Simulation summary

| crystal | symmetry | system | method | result | observed |
|---|---|---|---|---|---|
| Fe2Pt6Be | Fm-3m | - | r²SCAN | modulus of rigidity 45 GPa; Young's modulus 126 GPa | - |
| orthorhombic Ca3NiP2 | Pnma, no. 62 | - | r²SCAN | modulus of rigidity 37 GPa; Young's modulus 92 GPa | - |
| orthorhombic RbInGa2F8 | Pmmn, no. 59 | - | r²SCAN+rVV10 | calculated E_gap 3.6 eV | - |
| tetragonal AlP (aluminum monophosphide) | P4/nmm, no. 129 | - | G0W0@r²SCAN | calculated fundamental band gap from G₀W₀ 1.64 eV | AlP (F-43m): band gap 2.45 eV (300 K) |
| SrY2Ga2O5S2 | I4/mmm | - | r²SCAN+rVV10 | net spin moment 0.0 μB/atom | - |
| double perovskite Ca2MgTeO6 | - | (100) slab | r²SCAN | γ_surf 1.5 J/m² | - |
| trigonal Li2SrSiO4 (lithium strontium orthosilicate) | P3121, no. 152 | - | an estimate of Ce³⁺'s light (r²SCAN+U ΔSCF and a learned potential's force constants, scaled to measurement) | estimated Ce³⁺ 5d–4f photoluminescence (PL) energy 3.05 eV | - |
| cubic Co2NbSn | - | - | r²SCAN | volume 15 Å3/atom | volume 14.56 Å³/atom (diffraction) |
| Sr7Si21N32 | Cm | - | r²SCAN | net spin moment 0.0 μB/atom | - |
| Pb2Os2O7 | Fd-3m | (211) surface | r²SCAN | γ_surf 0.4 J/m² | - |
| monoclinic Co2SiP | C2/m, no. 12 | (110) slab, nonmagnetic calculation | r²SCAN | E_vac − EF 5.0 eV | - |
| trigonal MgTiTa2N4 | P-3m1, no. 164 | - | r²SCAN | modulus of rigidity 192 GPa; Young's modulus 470 GPa | - |
| monoclinic BaMo2O5 | P2/m, no. 10 | - | a learned potential, on a structure that the potential relaxed and DFT didn't | volume after relaxation with a machine-learning interatomic potential instead of DFT 12.08 Å3/atom; MLIP formation energy (MLIP-relaxed structure, no DFT relaxation) -2.417 eV/atom; MLIP energy above competing phases (MLIP-relaxed structure, no DFT relaxation) 0.0 meV/atom | - |
| tetragonal Ta4Si5As3 | P4mm, no. 99 | - | r²SCAN | modulus of rigidity 116 GPa; Young's modulus 285 GPa | - |
| cubic Ti3N4 (trititanium tetranitride) | Pm-3m, no. 221 | - | r²SCAN+rVV10 | modulus of rigidity 162 GPa; Young's modulus 405 GPa | - |
| Ag2HgGeTe3S | Cm | - | r²SCAN+rVV10 | volume 29 Å3/atom | - |